First-principles data

Within B1WC, TiPt2S3Se3 in R3 is found to have a theoretical electronic band gap of 1.63 eV.

Within rVV10, Sr3In2O4Te2 in R-3m (P = 1.5 GPa) is found to have a ΔV/V of -3.018 %.

Within ωB97X, Li2MgI4 in Cmmm is found to have a theoretical electronic band gap of 8.80 eV.

C14H4S12 in P21 (ε_[100] = -1.6%, uniaxial) was studied in PET-MAD-S 1.6+D3(BJ) (machine-learned potential), where its E(ε) − E(0) equals 0.247 meV per atom and its longitudinal stress in uniaxial tension (+) or compression (−) equals -0.354 GPa.

PtZn2Ge in P63/mmc was studied in PBEsol, where its cell volume per atom equals 15.7 Å³/atom.

Within AM05, Cs2NaMnH6 in P-3m1 (under biaxial strain of -3% in the (0001) plane) is found to have a total magnetic moment per atom of 0.20 μB/atom.

MgAg2TiSe4 in I-4 was studied in HSE06, where its lattice parameter a equals 6.037 Å, its cell parameter along the c axis equals 11.56 Å, its crystal density equals 4.762 g cm⁻³ and its mean nearest-neighbor separation equals 2.488 Å.

Within r2SCAN, hexagonal barium titanium selenide (ε_[0001] = -2%, uniaxial) is found to have a theoretical electronic band gap of 0.00 eV. Experiment gives unstrained BaTiSe3 (P63/mmc) a band gap of 0.2 eV (polarised FTIR transmission).

Within MACE-MPA-0 (machine-learned potential), Sr2PdAg in P4/mmm is found to have a ΔHf of -0.43 eV per atom.

Within HSE06+D3(BJ), ZrSnS2Se2 in Cm is found to have a ΔHf of -1.05 eV per atom.

Ag3SO4F in P-43m (under biaxial strain of -2.4% in the (001) plane) was studied in PBEsol, where its reciprocal of the direction-averaged inverse hole effective mass equals 1.344 m₀, its E(ε) − E(0) equals 1.735 meV per atom and its avg. in-plane stress (+ = tension) equals -0.894 GPa.

Lu2NiO4 in Fmmm was studied in GAM, where its ΔHf equals -2.01 eV per atom.

Within r2SCAN, moissanite-6H (silicon carbide) ([1-100], [11-20] shear strain component = +1.5%) is found to have an electron effective mass m* of 0.50 m₀. When unstrained SiC (6H, P63mc) is measured, the electron mass is 0.69 m_e.

Ru3Ni in P4/mmm was studied in LDA, where its min. optical phonon freq. at Γ (imag. as negative) equals 147.7 1/cm.

Within rev-vdW-DF2, AlGaS2Se in Cmc21 (under biaxial strain of +1.6% in the (010) plane) is found to have an electron effective mass m* of 0.42 m₀.

Si2C3 in C2/m (+2% [100] uniaxial strain, lateral dimensions fixed) was studied in HSE06, where its theoretical electronic band gap equals 1.97 eV.